Compound & Symmetry & Theory & Remark & Result & measured \\
\hline
Pt2Co5Ni3 & P3m1 & PET-OMat-S (machine-learned potential) & - & C44 67.88 GPa; Voigt-Reuss-Hill Poisson ratio ν$_{VRH}$ 0.307; polycrystalline P-wave velocity 5.220 km/s; transverse acoustic velocity v$_T$ in polycrystalline form 2.752 km/s; elastic-constant Debye temperature T$_D$ 399.2 K & - \\
SrAuNi$_4$ & P$\bar{6}$m2 & PET-OMat-S (machine-learned potential) & - & C44 56.70 GPa; Voigt-Reuss-Hill Poisson ratio ν$_{VRH}$ 0.304; polycrystalline P-wave velocity 4.379 km/s; transverse acoustic velocity v$_T$ in polycrystalline form 2.323 km/s; elastic-constant Debye temperature T$_D$ 306.9 K & - \\
CoCu$_6$ & R$\bar{3}$ & EAM (force field) & - & C44 44.74 GPa; Voigt-Reuss-Hill Poisson ratio ν$_{VRH}$ 0.327; polycrystalline P-wave velocity 4.774 km/s; transverse acoustic velocity v$_T$ in polycrystalline form 2.420 km/s; elastic-constant Debye temperature T$_D$ 355.4 K & - \\
Bi$_2$CF$_2$ & P$\bar{3}$m1 & r²SCAN & - & C44 42.89 GPa; Voigt-Reuss-Hill Poisson ratio ν$_{VRH}$ 0.323; polycrystalline P-wave velocity 3.627 km/s; transverse acoustic velocity v$_T$ in polycrystalline form 1.855 km/s; elastic-constant Debye temperature T$_D$ 241.0 K & - \\
MgZrIn & P4/nmm & PET-MAD-S 1.6 (machine-learned potential) & - & C44 25.66 GPa; Voigt-Reuss-Hill Poisson ratio ν$_{VRH}$ 0.315; polycrystalline P-wave velocity 3.881 km/s; transverse acoustic velocity v$_T$ in polycrystalline form 2.018 km/s; elastic-constant Debye temperature T$_D$ 237.9 K & - \\
SmIr$_3$B & Pm$\bar{3}$m & r²SCAN & - & C44 74.11 GPa; highest spin magnetic moment among all atomic sites 5.047 μ_B; Voigt-Reuss-Hill Poisson ratio ν$_{VRH}$ 0.308; polycrystalline P-wave velocity 4.672 km/s; transverse acoustic velocity v$_T$ in polycrystalline form 2.460 km/s; elastic-constant Debye temperature T$_D$ 330.4 K & - \\
W2Ti3Hf2N7 & R3m & PET-OMat-S (machine-learned potential) & - & C44 166.0 GPa; Voigt-Reuss-Hill Poisson ratio ν$_{VRH}$ 0.321; polycrystalline P-wave velocity 6.325 km/s; transverse acoustic velocity v$_T$ in polycrystalline form 3.250 km/s; elastic-constant Debye temperature T$_D$ 496.4 K & - \\
MoMnFeGa & F-43m & vdW-DF-C09 & - & C44 136.6 GPa; Voigt-Reuss-Hill Poisson ratio ν$_{VRH}$ 0.304; polycrystalline P-wave velocity 6.695 km/s; transverse acoustic velocity v$_T$ in polycrystalline form 3.554 km/s; elastic-constant Debye temperature T$_D$ 512.2 K & - \\
NbTa$_7$ & P4/mmm & MACE-MPA-0 (machine-learned potential) & - & C44 31.68 GPa; Voigt-Reuss-Hill Poisson ratio ν$_{VRH}$ 0.422; polycrystalline P-wave velocity 3.935 km/s; transverse acoustic velocity v$_T$ in polycrystalline form 1.449 km/s; elastic-constant Debye temperature T$_D$ 185.8 K & - \\
chalcopyrite cadmium germanium phosphide & - & MACE-MPA-0 (machine-learned potential) & - & C44 29.65 GPa; Voigt-Reuss-Hill Poisson ratio ν$_{VRH}$ 0.343; polycrystalline P-wave velocity 4.696 km/s; transverse acoustic velocity v$_T$ in polycrystalline form 2.293 km/s; elastic-constant Debye temperature T$_D$ 268.9 K & Debye temperature = 340 K \\
GdCuOSe & P4/nmm & SevenNet-0 (machine-learned potential) & - & C44 14.36 GPa; Voigt-Reuss-Hill Poisson ratio ν$_{VRH}$ 0.358; polycrystalline P-wave velocity 3.920 km/s; transverse acoustic velocity v$_T$ in polycrystalline form 1.841 km/s; elastic-constant Debye temperature T$_D$ 240.0 K & - \\
Ta$_3$Pd$_2$ & I4/mmm & PET-OMAD-S (machine-learned potential) & - & C44 82.49 GPa; Voigt-Reuss-Hill Poisson ratio ν$_{VRH}$ 0.367 & - \\
LaGaH$_4$F$_2$ & I4/mmm & SevenNet-0 (machine-learned potential) & - & C44 5.49 GPa; Voigt-Reuss-Hill Poisson ratio ν$_{VRH}$ 0.253 & - \\
fluorite-type PtAl2 & Fm-3m & LDA & - & C44 48.18 GPa; Voigt-Reuss-Hill Poisson ratio ν$_{VRH}$ 0.365; polycrystalline P-wave velocity 4.960 km/s; transverse acoustic velocity v$_T$ in polycrystalline form 2.285 km/s; elastic-constant Debye temperature T$_D$ 299.4 K & - \\
Zn4BiSe2Cl & I4/mmm & MACE-MPA-0 (machine-learned potential) & - & C44 14.28 GPa; Voigt-Reuss-Hill Poisson ratio ν$_{VRH}$ 0.334; polycrystalline P-wave velocity 3.562 km/s; transverse acoustic velocity v$_T$ in polycrystalline form 1.776 km/s; elastic-constant Debye temperature T$_D$ 214.6 K & - \\
In$_4$GaN$_5$ & I$\bar{4}$ & PET-OMat-S (machine-learned potential) & - & C44 90.25 GPa; Voigt-Reuss-Hill Poisson ratio ν$_{VRH}$ 0.286; Vickers hardness (empirical model) 9.553 GPa; polycrystalline P-wave velocity 5.666 km/s; transverse acoustic velocity v$_T$ in polycrystalline form 3.102 km/s; elastic-constant Debye temperature T$_D$ 416.4 K & - \\
1T-TiS2 & P-3m1 & r²SCAN+D3(BJ) & - & C44 15.51 GPa; Voigt-Reuss-Hill Poisson ratio ν$_{VRH}$ 0.206 & - \\
Cd$_2$HgS$_3$ & P3m1 & PET-OMAD-S (machine-learned potential) & - & C44 14.03 GPa; Voigt-Reuss-Hill Poisson ratio ν$_{VRH}$ 0.377; polycrystalline P-wave velocity 3.744 km/s; transverse acoustic velocity v$_T$ in polycrystalline form 1.666 km/s; elastic-constant Debye temperature T$_D$ 191.6 K & - \\
FeCo$_3$Au$_3$ & R3m & MACE-MPA-0 (machine-learned potential) & - & C44 56.03 GPa; Voigt-Reuss-Hill Poisson ratio ν$_{VRH}$ 0.352; polycrystalline P-wave velocity 4.046 km/s; transverse acoustic velocity v$_T$ in polycrystalline form 1.932 km/s; elastic-constant Debye temperature T$_D$ 264.6 K & - \\
Pd$_3$Al & Pm$\bar{3}$m & r²SCAN & - & C44 90.22 GPa; Voigt-Reuss-Hill Poisson ratio ν$_{VRH}$ 0.358; polycrystalline P-wave velocity 5.133 km/s; transverse acoustic velocity v$_T$ in polycrystalline form 2.413 km/s; elastic-constant Debye temperature T$_D$ 331.2 K & - \\
Ti$_2$TaW$_5$ & P4$_2$/mmc & EAM (force field) & - & C44 130.3 GPa; Voigt-Reuss-Hill Poisson ratio ν$_{VRH}$ 0.290; polycrystalline P-wave velocity 5.004 km/s; transverse acoustic velocity v$_T$ in polycrystalline form 2.719 km/s; elastic-constant Debye temperature T$_D$ 354.9 K & - \\
MnFePd2 & I4/mmm & SevenNet-l3i5 (machine-learned potential) & not the ground state & C44 70.65 GPa; Voigt-Reuss-Hill Poisson ratio ν$_{VRH}$ 0.359; polycrystalline P-wave velocity 5.024 km/s; transverse acoustic velocity v$_T$ in polycrystalline form 2.358 km/s; elastic-constant Debye temperature T$_D$ 323.1 K & - \\
Mg$_2$NiCd & Fm$\bar{3}$m & HSE12s & - & C44 47.87 GPa; Voigt-Reuss-Hill Poisson ratio ν$_{VRH}$ 0.337 & - \\
Nb$_2$Ni & P4/nmm & SevenNet-l3i5 (machine-learned potential) & - & C44 45.71 GPa; Voigt-Reuss-Hill Poisson ratio ν$_{VRH}$ 0.403; polycrystalline P-wave velocity 5.798 km/s; transverse acoustic velocity v$_T$ in polycrystalline form 2.340 km/s; elastic-constant Debye temperature T$_D$ 312.6 K & - \\